1. TaSr₂YO₆ (P4/mmm), under 12 GPa: PBE atomic volume 14 Å³/atom; vs expt.: TaSr2YO6 (P21/c) at ambient pressure: volume 14.04 Å³/atom (293 K, diffraction)
2. Zn₃SSe₂ (P3m1): PET-MAD-S 1.6+D3(BJ) (machine-learned potential) atomic volume 21 Å³/atom
3. SnSiGeO₆ (P2): SCAN computed band gap 3.3 eV
4. NbSe₂, atomically thin sheet, in-plane strain: +1.5%, biaxial: LDA lowest zone-centre optic mode frequency (negative when imaginary) 129.0 1/cm
5. MgSiN₂ (P3m1): B3LYP computed band gap 3.3 eV; vs expt.: MgSiN2 (Pna21): band gap 5.6 eV (X-ray emission and absorption)
6. CsCl-type LaZn (Pm-3m): MS2 DOS near EF (about ±0.2 eV) 0.994 states/eV per atom, mean Fermi speed 4.366 10⁵ m/s
7. Zr3NbC4 (R-3m), +2% biaxial strain in the (0001) plane: r2SCAN lattice parameter a 3.352 angstrom, c lattice constant 31.91 angstrom, calculated density 6.652 g cm⁻³, average nearest-neighbor distance 2.336 angstrom, smallest first-neighbour distance of carbon 2.299 angstrom, longest C bond length in the first coordination shell 2.373 angstrom
8. MnSiF₆ (P4/mmm): rev-vdW-DF2 computed band gap 0.0 eV
9. TiTaN₂ (P6̄m2): LDA (remark: doubtful: it includes the strain energy of another functional's geometry) relative energy taking the Imm2 atomic ordering with 62% unlike-species pairs as zero -7.392 meV atom⁻¹
10. ordered Ta₀.₅Nb₀.₅CrAlC (P3m1): SevenNet-l3i5 (machine-learned potential) lowest zone-centre optic mode frequency (negative when imaginary) 56.86 1/cm
11. defect chalcopyrite Ga₂HgS₄: PBE CBM effective mass 0.19 m_e
12. Pd (Fm-3m): WC atomic volume 15 Å³/atom; vs expt.: volume 14.71 Å³/atom (diffraction)
13. FeAgC₂O₆ (R3̄), uniaxial strain ε = -3% along [0001]: PBE (remark: not the ground state) average strain perpendicular to the loading direction 0.628 %
14. SnZnO₂ (P4/nmm): HSE06@PBE computed band gap 1.9 eV
15. B1 KI, under 4.5 GPa: GW (G₀W₀@LDA) computed band gap 6.4 eV; vs expt.: KI (Fm-3m) at ambient pressure: band gap 6.1 eV
16. FeSi (F4̄3m): CHGNet 0.3.0 (machine-learned potential) relative energy vs. the P213 polymorph 1139 meV atom⁻¹
17. HfTi3Si4 (Pm), -1% biaxial strain in the (001) plane: PBEsol lattice parameter a 4.985 angstrom, lattice constant b 3.617 angstrom, c lattice constant 6.623 angstrom, calculated density 6.040 g cm⁻³, average nearest-neighbor distance 2.477 angstrom, smallest first-neighbour distance of titanium 2.534 angstrom
18. Cd6PAs3 (R-3m): SevenNet-0 (machine-learned potential) Voigt–Reuss–Hill shear modulus 13.74 GPa, Young's modulus E in the Hill approximation 37.79 GPa, c11 65.30 GPa, c12 38.26 GPa, c13 42.89 GPa, c33 80.67 GPa
19. ordered CdS₀.₅Se₀.₅ (Pmn2₁): r2SCAN (remark: doubtful) ε∞ (isotropic average) 5.908, direction-averaged n(0) 2.431; vs expt.: CdS0.5Se0.5 (alloy, P63mc): refractive index 2.35 (film, transmission)
20. ordered Mg₀.₂₅Cd₀.₅Zn₀.₂₅O (P3m1), -1% biaxial strain parallel to (112̄0): PBE directionally averaged hole effective mass (harmonic mean) 0.329 m_e, strain energy Es 1.370 meV atom⁻¹, half-trace of the in-plane stress tensor (compression negative) -1.376 GPa
21. y-Y₂Si₂O₇: HSE06@PBE computed band gap 6.9 eV
22. ordered Mg₀.₅Zn₀.₅O (Cm): PBE0 computed band gap 4.3 eV; vs expt.: Mg0.5Zn0.5O (alloy): band gap 4.5 eV (film)
23. ordered AgTa₀.₅Nb₀.₅O₃ (R3), +1.6% biaxial strain parallel to (112̄0): CHGNet 0.3.0 (machine-learned potential) strain energy Es 3.027 meV atom⁻¹, half-trace of the in-plane stress tensor (compression negative) 2.342 GPa
24. PdCaF₆ (R3̄): RPBE formation energy from the elements -2.4 eV per atom